Computed values

* face-centered cubic gold: SevenNet-0 (machine-learned potential) cell volume per atom 18.1 A^3/atom; vs measured: volume 16.96 Å³/atom (diffraction)
* NbW2Mo (Pm), +0.75% uniaxial strain along [100]: DFT-PBEsol mean density of states in a window of roughly ±0.2 eV centred on EF 0.423 states/eV per atom, mean magnitude of the group velocity on the Fermi surface 7.502 10⁵ m/s
* Sn5CdS6 (Pm), -1.5% isotropic strain within the (010) plane: DFT (LDA) computed min. direct gap 0.704 eV
* MoWO6 (Imma), at 6 GPa: optB88-vdW (remark: doubtful: the gap is so narrow that the bands may be crossed or inverted) computed min. direct gap 0.124 eV
* AlGaAsSb (P3m1), +0.8% isotropic strain within the (0001) plane: HSE06@PBE computed min. direct gap 0.675 eV
* SnSi4Ge5 (R3m): MACE-MPA-0 (machine-learned potential) E_f 0.06 eV/atom
* β-lutetium disilicate, +3% isotropic strain within the (001) plane: HSE06@PBE computed energy gap 6.18 eV; vs measured: unstrained Lu2Si2O7 (C2/m): optical gap 7.15 eV (10 K, exciton peak in synchrotron VUV luminescence excitation)
* thallium indium sulfide-III, ε_biax = +2% in the (11-20) plane, all other strains zero: MACE-MPA-0 (machine-learned potential) strain energy 5.790 meV atom⁻¹, mean biaxial stress (tension positive) 1.777 GPa
* wurtzite SiGe (P63mc): DFT-PBE isotropic shear modulus μ (Hill approximation) 55.75 GPa, VRH-averaged elastic modulus E 133.7 GPa, c11 157.3 GPa, c12 38.95 GPa, c13 23.63 GPa
* Sn2GeSiO8 (Pm): rigid-ion Morse (force field) (remark: without LO-TO splitting) ω_max(Γ) 928 cm-1
* Te8O (C2): DFT-PBEsol computed min. direct gap 0.617 eV
* Be2HgCdS4 (P3m1), under uniaxial strain of +1.5% in the [0001] direction: DFT-PBEsol (remark: doubtful) orientationally averaged electronic relative permittivity εr,∞ 7.011
* In4Au (Ccce), -1.5% isotropic strain within the (001) plane: DFT-PBE lattice parameter along the a axis 6.331 Å, b 12.20 Å, lattice parameter c 6.629 Å, calculated density 8.512 g/cm3, mean nearest-neighbor separation 2.888 Å, smallest first-neighbour distance of gold 2.888 Å
* Re2Ta2SeTe7 (P3m1), at 4.5 GPa: r²SCAN+rVV10 mean density of states in a window of roughly ±0.4 eV centred on EF 0.677 states/eV per atom
* ZnSrNF (P4/nmm): SevenNet-0+D3(BJ) (machine-learned potential) isotropic shear modulus μ (Hill approximation) 29.50 GPa, VRH-averaged elastic modulus E 77.57 GPa, c11 126.1 GPa, c12 37.86 GPa, c13 40.53 GPa, c33 139.2 GPa
* GaIn3Se4 (I-42m), ε_biax = +1% in the (001) plane, all other strains zero: DFT (LDA) mean nearest-neighbor separation 2.646 Å, smallest first-neighbour distance of indium 2.591 Å, maximum first-shell In–neighbour separation r_max 3.397 Å
* GeTeO4 (Cmmm): rSCAN computed energy gap 0.72 eV
* Co3BN3 (P4/mmm): SevenNet-0 (machine-learned potential) (remark: not the ground state) lowest optical-branch frequency at the BZ center (negative for an imaginary mode) -284.3 cm-1
* δ′-Al3Li, uniaxial ε_[111] = +1.5%, ε⊥ = 0: DFT-PBEsol lowest optical-branch frequency at the BZ center (negative for an imaginary mode) 206.9 cm-1
* CuCrO2 (copper(I) chromite) (R-3m), at 6 GPa: DFT-PBE (remark: doubtful) lattice parameter c 17.52 Å; vs measured: CuCrO2 (R-3m) at ambient pressure: a = 2.973, c = 17.1 Å (diffraction)
* NiRhCo2P2 (P-62m), at 10 GPa: DFT-r2SCAN (remark: doubtful) mean density of states in a window of roughly ±0.4 eV centred on EF 0.617 states/eV per atom, spin polarisation near the Fermi level -63.81 %
* BiAgCs2F6 (Fm-3m): PBEsol+D3(BJ) electron band mass 0.73 m₀
* 1T-SnSe2 (P-3m1), +2% uniaxial strain along [1-100], other dimensions held: PBE+D3(BJ) mean nearest-neighbor separation 2.736 Å, smallest first-neighbour distance of tin 2.736 Å, maximum first-shell Sn–neighbour separation r_max 2.759 Å
* Al2O3 (R3m), -2.4% uniaxial strain along [0001]: DFT (LDA) computed min. direct gap 4.163 eV; vs measured: unstrained Al2O3 (α (sapphire), R-3c): band gap 8.8 eV